DFT results

compound & space group & system & method & theoretical band gap [eV] & measured \\
\hline
AsGaIn$_{2}$P$_{2}$ & Cm & with the lattice vectors of In$_{2}$GaP$_{2}$Sb & HSE06 & 0.69 & - \\
O$_{4}$ScTa & I-4m2 & -2.25% uniaxial strain parallel to [001] & HSE06 & 3.65 & - \\
As$_{3}$Ga$_{3}$InSb & Pm & with the lattice vectors of InGa$_{3}$P$_{3}$Sb & r2SCAN+rVV10 & 0.19 & - \\
ordered Ga$_{0.25}$Al$_{0.75}$N & R-3m & (0001) in-plane biaxial strain of -1% & MN15 & 6.89 & Ga0.25Al0.75N (alloy, wurtzite, P63mc): band gap = 5.25 eV (film, 300 K, deep-UV photoluminescence) \\
Au$_{4}$In$_{2}$La & I4/mmm & - & r²SCAN & 0.00 & - \\
ordered Sn$_{0.25}$Si$_{0.75}$ & P-6m2 & - & r2SCAN+SOC & 0.00 & - \\
Rb2MgZnSTe2 & Cm & - & HSE06 & 2.98 & - \\
AsMg$_{2}$Rb$_{2}$Sb & P4mm & - & HSE06 & 1.61 & - \\
Cs3RbPd2Te4 & C2 & at 1 GPa & LDA & 0.65 & - \\
NbPt$_{2}$Se$_{8}$Sn & P2/m & - & rMS-RPBEl & 0.00 & - \\
CsSrH2F & P4/mmm & - & MN15 & 5.12 & - \\
orthorhombic SeSn & Pnma & +1.6% strain along the [100] axis, no transverse cell relaxation & HSE06 & 1.04 & unstrained SeSn (Pnma): band gap = 0.9 eV (approximate) \\